* benitoite-type BaSi4O9: r²SCAN0 net magnetic moment 0.00 μB per atom
* CaNi4B (space group P6/mmm): r²SCAN, from the Fermi surface mean plasma frequency 3.16 eV
* CuGeAsTe (space group R3m): r2SCAN (remark: without scattering by electrons; metallic, and in good metals electrons carry most of the heat; the lattice part leaves out scattering by electrons, so may be too high) electronic thermal conductivity by Wiedemann Franz at 300 K 15.00 W/(m K), lattice thermal conductivity along a at 300 K by the Boltzmann equation in r2SCAN 12.96 W/(m K), lattice thermal conductivity along b at 300 K by the Boltzmann equation in r2SCAN 12.96 W/(m K), lattice thermal conductivity along c at 300 K by the Boltzmann equation in r2SCAN 12.30 W/(m K), mean lattice thermal conductivity with one isotope of each element at 300 K by the Boltzmann equation in r2SCAN 13.10 W/(m K), lattice thermal conductivity in its best direction at 300 K by the Boltzmann equation in r2SCAN 12.96 W/(m K)
* theta-Al2O3: r²SCAN+rVV10 lattice thermal conductivity along a at 300 K by the Boltzmann equation in r2SCAN 29.79 W/(m K), lattice thermal conductivity along b at 300 K by the Boltzmann equation in r2SCAN 53.54 W/(m K), lattice thermal conductivity along c at 300 K by the Boltzmann equation in r2SCAN 35.86 W/(m K), free path beyond which half of the heat is carried at 300 K by the Boltzmann equation in r2SCAN 53.7 nm, mean lattice thermal conductivity with one isotope of each element at 300 K by the Boltzmann equation in r2SCAN 40.12 W/(m K), share of the heat-carrying phonons' scattering that is by four-phonon collisions at 300 K by the Boltzmann equation in r2SCAN 3.2 % [measured: Al2O3 (R-3c): thermal conductivity = 37.7 W/(m K) (in the basal plane, 295 K, lock-in micro-thermography); Al2O3 (sapphire, R-3c): thermal conductivity = 40 W/(m K) (single crystal, along c, 298 K)]
* Ga (space group C2/c): r2SCAN (remark: relaxed again into space group Cmcm) resistivity at 300 K of a square wire 8 nm wide in r2SCAN, with any correction for spin-orbit coupling 15.0 μΩ cm, Drude lifetime of the electrons at 300 K in r2SCAN, with any correction for spin-orbit coupling 4.4 fs, phonon-limited resistivity at 77 K by Ziman's formula 2.09 μΩ cm, plasma energy in r2SCAN, with any correction for spin-orbit coupling 10.67 eV, rise of the phonon-limited resistivity with temperature at 300 K in r2SCAN, with any correction for spin-orbit coupling 0.343 % per K, ratio of the highest to the lowest resistivity by direction in r2SCAN, with any correction for spin-orbit coupling 1.54
* AlK2F5 (space group P4/mmm): HSE06 theoretical least direct gap 8.83 eV
* CuAu-ordered In0.5Ga0.5P (112) (space group P-4m2): r2SCAN surface energy 0.77 J/m²
* GaMg2CuS4 (110) (space group I-42m): r2SCAN surface energy 0.61 J/m²
* Ga2Hf5C3 (space group R-3m): r2SCAN product of λ and the phonons' mean square energy in r2SCAN 235 meV², logarithmic mean energy of the phonons that couple in r2SCAN 15.1 meV
* Mo2W (space group Fmmm): r2SCAN formation energy 0.00 eV per atom
* Cu2Zr3O (100) (space group P4132): r²SCAN+rVV10 surface energy 1.91 J/m²
* K2Te3 (space group Pnma): strained cells' stresses (r²SCAN+rVV10) longitudinal modulus, as AMSET was given it 31 GPa
* OsSbSe (space group P21/c): r2SCAN formation energy -0.24 eV per atom
* Ag3SbO4 (210) (space group P4122): r2SCAN surface energy 0.78 J/m²
* InI2 (space group Pnna): HSE06+D3 volume 40.5 Å³ per atom [measured: volume = 42.98 Å³/atom (diffraction)]
* Ca4Cu2O7 (space group P21/c): strained cells' levels (r²SCAN, without spin-orbit coupling) holes' deformation potential 1.1 eV
* Li4(OH)3Cl (space group P21/m): r²SCAN+rVV10 net magnetic moment 0.00 μB per atom
* AlSc3C4 (space group Cm), spin-orbit: if heavy: r2SCAN logarithmic mean energy of the phonons that couple in r2SCAN, with any correction for spin-orbit coupling 28.7 meV, product of λ and the phonons' mean square energy in r2SCAN, with any correction for spin-orbit coupling 697 meV²
* CdCaF4 (space group P4/mmm): r²SCAN+rVV10 static dielectric constant 7.3
* Ba3In2N4 (space group Pnna): HSE06 theoretical band gap 2.07 eV
* InCu2S3 (space group Fdd2): r2SCAN free path beyond which half of the heat is carried at 300 K by the Boltzmann equation in r2SCAN 189.0 nm, share of the heat-carrying phonons' scattering that is by four-phonon collisions at 300 K by the Boltzmann equation in r2SCAN 17.7 %
* Sc3TlC (space group Pm-3m), (310) surface: r2SCAN surface energy 1.91 J/m²
* O1-TiLiS2, start: PBEsol: G₀W₀@PBEsol quasiparticle weight Z at the Fermi level by G0W0 from PBEsol 0.588, narrowing of the bands at the Fermi level by G0W0 from PBEsol 3 %, occupied bandwidth by G0W0 from PBEsol 6.90 eV
* Ta4CN (01-11) (space group P-3m1): r2SCAN surface energy 2.67 J/m²